DFT results

At the HSE06@PBE level, tetragonal CaSrSn2O6 [No. 123] shows a calculated smallest direct gap of 3.410 eV.
According to DFT-LDA, tetragonal WMoIrO9 [No. 99] (under an applied pressure of 6 GPa) (remark: doubtful: the average over energy may be far from the value at the Fermi level itself, and can even change the other way) has a density of states within about 0.4 eV of the Fermi energy of 0.285 states/eV per atom.
In the lab, MgS (Fm-3m) shows a volume of 17.61 Å³/atom (diffraction). At the PBE+SOC level, MgS [F-43m] shows a volume per atom of 24 Å³ per atom.
According to GGA-PBE, a sheet of InTe has an EA of 4.1 eV.
According to GGA-PBEsol, tetragonal Sc2PbSnO6 [No. 123] (remark: doubtful) has a density of states within about 0.2 eV of the Fermi energy of 0.685 states/eV per atom.
According to r2SCAN meta-GGA, monoclinic Li4VCO6 [No. 5] has a net magnetic moment μ of 0.1 μB per atom.
At the GGA-PBE level, monoclinic Cu2CdHfO4 [No. 12] shows an E_form of -1.7 eV atom⁻¹.
According to BLYP, rock-salt NbC (under an applied pressure of 1.5 GPa) has a density of states within about 0.2 eV of the Fermi energy of 0.396 states/eV per atom, an avg. Fermi velocity vF of 7.570 10⁵ m/s, a Drude plasma energy ħω_p averaged over directions of 7.169 eV and a direction-averaged resistivity scaling figure of merit (ρ0λ) of 7.345 10⁻¹⁶ Ω m².
According to MACE-MPA-0 (machine-learned potential), rhombohedral MgCdZn4S6 [No. 160] (-1% isotropic strain within the (11-20) plane) has a volume per atom of 21 Å³ per atom.
At the PET-OMat-S+D3(BJ) (machine-learned potential) level, rhombohedral InGa4AlN6 [No. 146] shows a VRH shear modulus G of 100.0 GPa, a Hill-averaged Young's modulus of 250.5 GPa, an elastic modulus C11 of 314.8 GPa, an elastic modulus C12 of 113.3 GPa, an elastic modulus C13 of 82.64 GPa and an elastic modulus C33 of 330.3 GPa.
At the PBE+D3(BJ) level, rhombohedral ReSSe [No. 160] shows a D_calc of 9.191 g/cc, an average nearest-neighbor distance of 2.437 Å, a lattice constant a of 3.136 Å, a c lattice constant of 18.92 Å and an average of the 6 shortest interatomic distances from the Re site of 2.473 Å.
In experiments on Cd0.5Zn0.5S0.5Se0.5 (wurtzite, P63mc), the band gap is 2.43 eV (film, 300 K, optical transmission). According to GLLB-SC, trigonal CdZnSSe [No. 156] has a calculated smallest direct gap of 1.434 eV.